As measured, bulk HfSiO4 (amorphous) has a band gap of 6.0 eV. Within DFT-PBEsol, the (010) face of HfSiO4 (hafnium orthosilicate) in Cmmm (13.0 Å thick layer) is found to have a calculated energy band gap of 1.53 eV.

When Mg0.5Zn0.5O (alloy) is measured, the band gap is 4.5 eV (film). the ZnMgO2 (100) surface in Pmn2_1 (8.2 Å thick layer) was studied in DFT-PBEsol, where its calculated energy band gap equals 2.14 eV.

The (110) surface of Au2PbP2 in Cmcm (12.7 Å film) was studied in DFT-r2SCAN, where its calculated energy band gap equals 0.00 eV.

GaInAl2Te3Se in Immm was studied in DFT (LDA), where its calculated energy band gap equals 0.00 eV.

the PbSn2Si (11-20) surface in R3m (4.5 Å thick layer) was studied in DFT-PBEsol, where its calculated energy band gap equals 0.00 eV.

As measured, bulk AgIn2 (C16, I4/mcm) has a band gap of 0 eV (a metal, no gap). Within DFT-r2SCAN, the (101) surface of phi-AgIn2 in I4/mcm (6.6 Å film) is found to have a calculated energy band gap of 0.00 eV.

Measurements on bulk Ga2O3 (C2/m) find a band gap of 4.9 eV (bulk). Within HSE06@PBE, the (11-20) face of Ga2O3 (gallium(III) oxide) in R-3 (5.1 Å thick layer) is found to have a calculated energy band gap of 3.66 eV.

When bulk PtAl (cubic chiral B20 (FeSi type), P213) is measured, the band gap is 0 eV (metallic, no gap). the FeSi-type PtAl (001) surface (4.9 Å thick layer) was studied in DFT-PBEsol, where its calculated energy band gap equals 0.00 eV.

Within HSE06@PBE, the (110) surface of NaAgCl2 in P4/mmm (8.3 Å film) is found to have a calculated energy band gap of 3.01 eV.

The (001) surface of rock-salt ZrC in Fm-3m (18.7 Å film) was studied in rVV10, where its calculated energy band gap equals 0.00 eV.

An ultrathin sheet of HfSSe in P3m1 (4-layer-thick film) was studied in HSE06@PBE, where its calculated energy band gap equals 1.37 eV.

Si3Ge in Fmm2 was studied in DFT-HSE06, where its calculated energy band gap equals 0.68 eV.

An ultrathin sheet of Sb3GaSe4Te2 in Cm (2-layer-thick film) was studied in DFT (LDA) (remark: doubtful: the gap is so narrow that the bands may be crossed or inverted), where its calculated energy band gap equals 0.08 eV.

Within HSE06@PBE, AlGaN2 in Pmn2_1 is found to have a calculated energy band gap of 4.28 eV.

AlOCl (aluminium oxychloride) in Pmmn was studied in DFT-r2SCAN, where its calculated energy band gap equals 6.80 eV.

Within PBE+D3, the BiSn (001) surface in Cmce (13.0 Å thick layer) is found to have a calculated energy band gap of 0.00 eV.

Within DFT-PBEsol, Nb2CTe in Imm2 is found to have a calculated energy band gap of 0.00 eV.

Within AM05, the (110) surface of L10 PtFe in P4/mmm (9.5 Å film) is found to have a calculated energy band gap of 0.00 eV.

Experimentally, Ga0.8In0.2As (alloy, F-43m) has a band gap of 1.13 eV (film, 300 K, direct; epitaxial single crystal on (100) GaAs, n = 1e17-1e18 cm-3, electroreflectance). Within DFT-r2SCAN, InGa4As5 in I-4 is found to have a calculated energy band gap of 0.67 eV.

the Cd2SeTe (11-20) surface in P3m1 (9.1 Å thick layer) was studied in optB88-vdW, where its calculated energy band gap equals 1.44 eV.

Experimentally, bulk LiNbO3 (R3c) has a band gap of 4.0 eV (approximate value). The (11-20) surface of ferroelectric LiNbO3 in R3c (5.2 Å film) was studied in HSE06@PBE, where its calculated energy band gap equals 5.44 eV.

Within PW91, the In3Ni2 (10-10) surface in P-3m1 (11.5 Å thick layer) is found to have a calculated energy band gap of 0.00 eV.

Within DFT-r2SCAN, CaZn3O4 in Amm2 is found to have a calculated energy band gap of 1.65 eV.

As measured, MgSiO3 (enstatite, Pbca) has a band gap of 8.8 eV (300 K, normal-incidence specular reflectance). Within PBE+D3, akimotoite (magnesium metasilicate) in R-3 is found to have a calculated energy band gap of 6.39 eV.